SnB₂ZrS₃O₃ (P1) was studied in PBE0-1/3, where its theoretical energy gap equals 4.21 eV.
Within vdW-DF3-opt1, CuSn₄ (Ccce) (+1% uniaxial strain parallel to [010]) is found to have a theoretical energy gap of 0.00 eV.
Within hybrid DFT (HSE06), BaCo₂Sn₂ (I4/mmm) (in the BaIr₂Sn₂ lattice) is found to have a theoretical energy gap of 0.00 eV.
Within DFT (LDA), ZrTeS₄ (P2/m) (sheared by +3.6% between the [100] and [010] axes) is found to have a theoretical energy gap of 0.96 eV.
In the lab, Mg2SiO4 (forsterite, Pnma) shows an optical gap of 7.5 eV (single crystal, onset of absorption, possibly excitonic, band gap may be higher, optical transmission). magnesium orthosilicate (P3̄m1) was studied in DD-RSH-CAM, where its theoretical energy gap equals 9.20 eV.
SrSn₂Te₃ (P3̄m1) was studied in hybrid DFT (HSE06), where its theoretical energy gap equals 1.07 eV.
PdInSb (Fmmm) (in the AgInSb lattice) was studied in DFT (r2SCAN) (remark: doubtful: it relaxed to a cell whose proportions differ from the given one's by over 8%), where its theoretical energy gap equals 0.00 eV.
When SnO2 (P42/mnm) is measured, the band gap is 3.5 eV (n-type electrode). stannic oxide (Ama2) was studied in DFT (r2SCAN), where its theoretical energy gap equals 2.92 eV.
Within PBEsol+D3, InBPSb (R3m) (-0.5% uniaxial strain parallel to [0001]) is found to have a theoretical energy gap of 0.51 eV.
Within DFT (LDA), Ga₂Al₅P₄As₃ (R3m) (in the Ga₂Al₅P₄Sb₃ lattice) is found to have a theoretical energy gap of 0.64 eV.
Within MS2, Cu₂CdI₄ (I4̄2m) is found to have a theoretical energy gap of 1.58 eV.
Within hybrid DFT (HSE06), SbAlPAs (R3m) is found to have a theoretical energy gap of 0.00 eV.
ScVB₄ (P6/mmm) was studied in OFR2, where its theoretical energy gap equals 0.00 eV.
Within MN12-SX, K₃TaS₂Se₂ (Fmm2) is found to have a theoretical energy gap of 3.00 eV.
ScAl3N4 (Amm2) (+1% biaxial strain in the (010) plane) was studied in M06-HF, where its theoretical energy gap equals 9.67 eV.
K₂AgAuH₆ (I4/mmm) was studied in DFT (r2SCAN), where its theoretical energy gap equals 1.70 eV.
When Ta2O5 (phase not stated) is measured, the band gap is 3.9 eV. Within hybrid DFT (HSE06), tantalum(V) oxide (Cmmm) (input structure: Cmmm, No. 65) is found to have a theoretical energy gap of 3.68 eV.
Within PBEsol+DMFT, ScTiMn₄ (F4̄3m) (-3% (111) biaxial strain) is found to have a theoretical energy gap of 0.00 eV.
Pb6SSe3Te2 (C2/m) was studied in hybrid DFT (HSE06), where its theoretical energy gap equals 0.83 eV.
ordered SnS₀.₅Se₁.₅ (C2/m) was studied in HSE06+D3(BJ), where its theoretical energy gap equals 0.99 eV.
Ca₂FeO₃ (P3̄m1) was studied in hybrid DFT (HSE06), where its theoretical energy gap equals 3.12 eV.
Ag₂CdGeTe₄ (I4̄2m) was studied in hybrid DFT (HSE06), where its theoretical energy gap equals 0.57 eV.
In the lab, unstrained HfN (Fm-3m) shows a band gap of 0 eV (a metal, no gap). B1 hafnium mononitride (sheared by +3.6% between the [110] and [001] axes) was studied in hybrid DFT (HSE06), where its theoretical energy gap equals 0.00 eV.
tetrafluorosilane (I4̄3m) was studied in DD-r2SCANH, where its theoretical energy gap equals 15.57 eV.
CaTl₂I₄ (C2/m) (ε = -3.6% along [010], all other strain components zero) was studied in HISS, where its theoretical energy gap equals 3.19 eV.
ordered CuIn₀.₅Al₀.₅S₂ (I4̄2m) was studied in hybrid DFT (HSE06), where its theoretical energy gap equals 1.79 eV.
Experiment gives Gd2O2S (P-3m1) an optical gap of 4.6 eV (roughly, at an unstated temperature). Within hybrid DFT (HSE06), Gadox (Gd₂O₂S) is found to have a theoretical energy gap of 3.84 eV.
Experimentally, AgGaGeSe4 (tetragonal) has a band gap of 2.27 eV. AgGaGeSe₄ (I4̄) was studied in hybrid DFT (HSE06), where its theoretical energy gap equals 2.20 eV.
In the lab, Cs2TiBr6 (Fm-3m) shows an optical gap of 1.81 eV (vacancy-ordered double perovskite, cubic, powder, optical absorption). Within DFT (LDA), vacancy-ordered double perovskite cesium hexabromotitanate is found to have a theoretical energy gap of 1.44 eV.
Ga3AlP3N (Pmm2) was studied in BLYP (remark: doubtful: the gap is so narrow that the bands may be crossed or inverted), where its theoretical energy gap equals 0.12 eV.
Within hybrid DFT (HSE06), Zr₃Ti₃Zn₂Si (P6̄2m) is found to have a theoretical energy gap of 0.00 eV.
Within hybrid DFT (HSE06), Ra₂AsPH₂ (Pm) is found to have a theoretical energy gap of 1.62 eV.